Calculated properties

Dy2Se3 (Pnma), start: HSE06; G0W0 from HSE06 (remark: 4f levels left out); min. E_g^dir (G0W0, HSE06 start) 1.33 eV; smallest vertical gap relative to the band gap E_g, both from HSE06-based G₀W₀ 0.00 eV
SSb2Te2 (R-3m), start: HSE06; G0W0 from HSE06; min. E_g^dir (G0W0, HSE06 start) 0.44 eV; smallest vertical gap relative to the band gap E_g, both from HSE06-based G₀W₀ 0.00 eV
B20 GeRu (P213), start: HSE06; G0W0 from HSE06; min. E_g^dir (G0W0, HSE06 start) 0.57 eV; smallest vertical gap relative to the band gap E_g, both from HSE06-based G₀W₀ 0.12 eV [measured: band gap 0.15 eV (B20 cubic, ceramic, electrical resistivity)]
Cd2CuGaSe4 (I-42m), start: HSE06; G0W0 from HSE06; min. E_g^dir (G0W0, HSE06 start) 1.29 eV; smallest vertical gap relative to the band gap E_g, both from HSE06-based G₀W₀ 0.00 eV
orthorhombic perovskite GaLaO3, start: HSE06; G0W0 from HSE06; min. E_g^dir (G0W0, HSE06 start) 6.68 eV; smallest vertical gap relative to the band gap E_g, both from HSE06-based G₀W₀ 0.11 eV [measured: band gap 4.4 eV]
Ag2AsCuS4 (I-4), start: HSE06; G0W0 from HSE06; min. E_g^dir (G0W0, HSE06 start) 1.39 eV; smallest vertical gap relative to the band gap E_g, both from HSE06-based G₀W₀ 0.00 eV
Ag2Se (Pnma), start: HSE06; G0W0 from HSE06; min. E_g^dir (G0W0, HSE06 start) 0.38 eV; smallest vertical gap relative to the band gap E_g, both from HSE06-based G₀W₀ 0.14 eV [measured: Ag2Se (P212121): band gap 0.2 eV (polycrystal)]
CdIn4Sb4Se (R3m), start: HSE06; G0W0 from HSE06; min. E_g^dir (G0W0, HSE06 start) 0.31 eV; smallest vertical gap relative to the band gap E_g, both from HSE06-based G₀W₀ 0.00 eV